ordered AlAs₀.₅Sb₀.₅ in P3m1, no. 156 by optB88-vdW → volume 26.7 Å3/atom
ordered W₀.₆Mo₀.₄Si₂ in C2/m, no. 12, uniaxially strained by +2% along [010] by DFT (PBE) → near-Fermi-level density of states (DOS, window half-width ≈ 0.4 eV) 0.129 states/eV per atom
Cd₃HgS₂Se₂ in P3m1, no. 156 by RPBE → volume 28.8 Å3/atom
Ta2VCN2 in Amm2 by DFT (LDA) → near-Fermi-level density of states (DOS, window half-width ≈ 0.2 eV) 0.202 states/eV per atom
ordered SnSe₀.₅Te₀.₅ in P4/mmm, no. 123 by PET-OMat-S (machine-learned potential) → heat of formation -0.34 eV atom⁻¹
GePb₇ in P4̄3m, no. 215 by WC → near-Fermi-level density of states (DOS, window half-width ≈ 0.2 eV) 0.284 states/eV per atom
Al₂NP in P3m1, no. 156 by DFT (PBE) → lowest zone-center optical phonon frequency (negative if imaginary) 148.0 cm-1
ordered W₀.₅Mo₀.₅Se₂, 2D sheet, +1.5% in-plane biaxial strain by HSE06@PBE → conduction band minimum below the vacuum level 3.39 eV
ordered Zr₀.₅Ti₀.₅O₂ in P2/c, no. 13, under biaxial strain of -2.4% in the (001) plane by DFT (PBEsol) → d_max from Zr to its first coordination shell 2.131 Å, out-of-plane strain normal to (001) 3.682 %
Pt2Mo-type VNi2 in Immm, -2% uniaxial strain along [100] by DFT (r2SCAN) (remark: without LO-TO splitting) → top zone-centre optical mode 285 cm-1
Ag₆MnO₄ in P6₃mc, no. 186 by DFT (PBEsol) → theoretical density 7.903 g/cc, nearest-neighbor distance averaged over all atoms 2.025 Å, lattice parameter along the a axis 8.530 Å, lattice constant c 5.110 Å, average distance from the Ag site to its 3 nearest neighbors 2.556 Å
ordered W₀.₅Mo₀.₅ in R3̄m, no. 166, external pressure of 6 GPa by LAK → near-Fermi-level density of states (DOS, window half-width ≈ 0.2 eV) 0.642 states/eV per atom, mean Fermi speed 7.353 10⁵ m/s
fcc Ni by rSCAN → near-Fermi-level density of states (DOS, window half-width ≈ 0.2 eV) 1.398 states/eV per atom, mean Fermi speed 3.290 10⁵ m/s, spin polarisation near the Fermi level -79.78 %, maximum spin magnetic moment on a single atom 0.737 μ_B; vs experiment: ordered moment = 0.6 μB (fcc, for Ni, 0 K, neutron diffraction)
LiNbO3-type TiFeO₃, uniaxially strained by +2.4% along [0001] by DFT (PBE) → average transverse strain -0.789 %
Al2PAs in R3m, -1% biaxial strain in the (0001) plane by DFT (LDA) → directional harmonic mean hole mass ⟨1/mh*⟩⁻¹ 0.296 m_0
Cd2SeS in P-4m2 by SCAN (remark: doubtful: the result may have an error that comes from the set-up or the analysis) → lowest zone-center optical phonon frequency (negative if imaginary) 95.15 cm-1
YAl₂ in Fd3̄m, no. 227, +1% (001) biaxial strain, out-of-plane dimension fixed by DFT (PBE) → near-Fermi-level density of states (DOS, window half-width ≈ 0.2 eV) 0.592 states/eV per atom, energy difference ΔE with respect to the unstrained lattice 2.480 meV atom⁻¹, average in-plane stress (σxx + σyy)/2 (tensile > 0) 1.960 GPa
BaCl2 in P-62m, -1% uniaxial strain along [11-20] by DFT (PBEsol) → lowest zone-center optical phonon frequency (negative if imaginary) 41.94 cm-1
HfSnS₂Se₂, 2D sheet, uniaxially strained in-plane by +1.5%, normal to a shortest lattice vector by hybrid DFT (HSE06) (remark: doubtful) → conduction band minimum below the vacuum level 6.11 eV
Ta₆CN₂ in P312, no. 149 by BLYP (remark: without LO-TO splitting) → top zone-centre optical mode 649 cm-1
α-MnSO₄, ferromagnetic order by AM05 → maximum spin magnetic moment on a single atom 4.577 μ_B; vs experiment: MnSO4 (Cmcm): ordered moment = 4.8 μB (for Mn, at 4.2 K, by neutron diffraction, on a polycrystal)
In₂Al₅AsSb₄P₂ in Cm, no. 8, +1% uniaxial deformation along [100], cell otherwise fixed by DFT (PBEsol) → nearest-neighbor distance averaged over all atoms 2.532 Å, minimum first-shell distance around P 2.406 Å, d_max from P to its first coordination shell 2.590 Å
RbW2O6 in Fd-3m, -0.8% biaxial strain in the (001) plane by DFT (LDA) (remark: doubtful: the average over energy may be far from the value at the Fermi level itself, and can even change the other way) → near-Fermi-level density of states (DOS, window half-width ≈ 0.4 eV) 0.503 states/eV per atom
Hf₂MoCN₂ in P3m1, no. 156 by DFT (PBE) (remark: doubtful: it includes the strain energy of another functional's geometry) → heat of formation -1.08 eV atom⁻¹
Na₄CuPdF₈ in P1̄, no. 2, under biaxial strain of +1.6% in the (100) plane by DFT (PBEsol) → net spin moment 0.07 μ_B/atom
cubic perovskite CsMnF₃ by PET-OMat-S (machine-learned potential) (remark: not the ground state) → compression modulus 57 GPa
CaMg in R3̄m, no. 166, C2/m ordered phase by MS2 → calculated bandgap energy 0.00 eV
Cd₅ZnP₂BiAs in Amm2, no. 38 by DFT (PBE) → near-Fermi-level density of states (DOS, window half-width ≈ 0.2 eV) 0.106 states/eV per atom
thortveitite-type In2Ge2O7 in C2/m, at 3 GPa by DFT (PBE) → effective mass of electrons 0.23 m_0
SnAs₂CSe₅ in P3m1, no. 156 by rev-vdW-DF2 → theoretical density 5.788 g/cc, nearest-neighbor distance averaged over all atoms 2.634 Å, lattice parameter along the a axis 3.798 Å, lattice constant c 15.52 Å, average distance from the Sn site to its 6 nearest neighbors 2.912 Å
V₄AlTe₈ in F4̄3m, no. 216 by DFT (r2SCAN) → net spin moment 0.54 μ_B/atom
WPtSe₄ in P2/m, no. 10, external pressure of 1.5 GPa by optB88-vdW → near-Fermi-level density of states (DOS, window half-width ≈ 0.2 eV) 0.548 states/eV per atom